According to DFT-HSE06, CsAuSe2 in P4/mbm, #127 has a calculated least direct gap of 2.10 eV. According to DFT-HSE06, TaOF3 in Cmcm, #63 has a calculated least direct gap of 4.82 eV. According to r2SCAN+rVV10, Cs2ReCl6 in Fm-3m, #225 has a calculated least direct gap of 1.99 eV. At the r2SCAN+rVV10 level, SiO2 in P21 shows a calculated least direct gap of 6.44 eV. In the lab, SiO2 (P42/mnm) shows an optical gap of 8.75 eV (single crystal, 290 K, optical absorption threshold). According to DFT-HSE06, rhombohedral KNbO3 in R3m has a calculated least direct gap of 4.87 eV, a density of 4.61 g/cm³ and an energy above competing phases of -54 meV/atom. In experiments on KNbO3 (Amm2), the density is 4.59 g/cm³ (298 K). At the DFT-HSE06 level, Cs2Ge2IBr5 in Pm shows a calculated least direct gap of 1.26 eV and a calculated band gap with spin-orbit coupling of 1.21 eV. At the DFT-HSE06 level, SnP2S6 in R3, #146 shows a calculated least direct gap of 2.52 eV, a density of 2.64 g/cm³ and an energy above competing phases of -27 meV/atom. At the DFT-HSE06 level, CaHg2B6O12 in P-1, #2 shows a calculated least direct gap of 4.65 eV, a calculated band gap with spin-orbit coupling of 4.68 eV, a density of 4.38 g/cm³ and an energy above competing phases of 51 meV/atom. At the DFT-HSE06 level, CsAu3Te2 in P-3m1, #164 shows a calculated least direct gap of 3.04 eV. According to HSE06+D3, Cu3Ge4Te2I7 in P3m1, #156 has a calculated least direct gap of 1.06 eV and a density of 5.88 g/cm³. At the r2SCAN+rVV10 level, SrSb2O2S2 in C2/m, #12 shows a calculated least direct gap of 1.07 eV. According to DFT-HSE06, cubic antiperovskite Sr3AsN has a calculated least direct gap of 1.22 eV.